La₂Pd₃Cu intermetallic (Pmm2) by DFT (r2SCAN) => computed band gap 0.0 eV
CsRbNpF6 (P-31c) by r²SCAN+U => computed band gap 3.0 eV
LaNiZn₂ intermetallic (R3m) by DFT (r2SCAN) => computed band gap 0.0 eV
(C8H12N2)(C2H2O4) (P-1) by hybrid DFT (HSE06) => computed band gap 4.3 eV
As₂CeLaO₈ (I-4m2) by hybrid DFT (HSE06) => computed band gap 3.6 eV
AsPt₂SbSc₂ (Pm) by hybrid DFT (HSE06) => computed band gap 0.4 eV
EuO₆Ra₂Te (Fm-3m) by hybrid DFT (HSE06) => computed band gap 0.8 eV
thallium yttrium neptunium selenide (Tl₄YNp₃Se₈) (R-3m) by hybrid DFT (HSE06) => computed band gap 1.7 eV
manganese palladium telluride (Mn₂PdTe₄) (C2/m) by hybrid DFT (HSE06) => computed band gap 0.0 eV
Ba3GdScS6 (R-3c) by hybrid DFT (HSE06) => computed band gap 2.9 eV
sodium nickel ruthenium oxide (NaNi₂RuO₆) (R3) by hybrid DFT (HSE06) => computed band gap 1.9 eV
normal spinel Al₂MgO₄ by GW (G0W0@r²SCAN) => computed band gap 8.7 eV
AsCrO₅ (P2₁/c) by r²SCAN+U+rVV10 => computed band gap 1.5 eV
CrI3 (C2/m) by hybrid DFT (HSE06) => computed band gap 1.7 eV; vs measured: optical gap = 1.14 eV (single crystal, 300 K, transmittance and reflectance)
potassium plutonium hafnium telluride (K₄Pu₃HfTe₈) (R-3m) by r²SCAN+rVV10 => computed band gap 0.0 eV
potassium lithium protactinium selenide (KLiPa₂Se₅) (I4/mcm) by hybrid DFT (HSE06) => computed band gap 0.8 eV
LiP₂Se₆V (C2) by hybrid DFT (HSE06) => computed band gap 1.5 eV
francium manganese oxide (FrMn₄O₈) (C2/m) by hybrid DFT (HSE06) => computed band gap 1.4 eV
Cl₅FTl₂Zr (I4mm) by hybrid DFT (HSE06) => computed band gap 4.3 eV
Mg₈Rh₂In intermetallic (C2/m) by DFT (r2SCAN) => computed band gap 0.0 eV
Gd₁₁Ni₄In₉ intermetallic (Cmmm) by DFT (r2SCAN) => computed band gap 0.0 eV
yttrium indium bromide (YIn₄Br₇) (C2/m) by hybrid DFT (HSE06) => computed band gap 2.6 eV
AsBaCaMgSb (Cmc2₁) by hybrid DFT (HSE06) => computed band gap 1.1 eV
calcium manganese nickel arsenide (CaMnNiAs₂) (I-4m2) by hybrid DFT (HSE06) => computed band gap 0.0 eV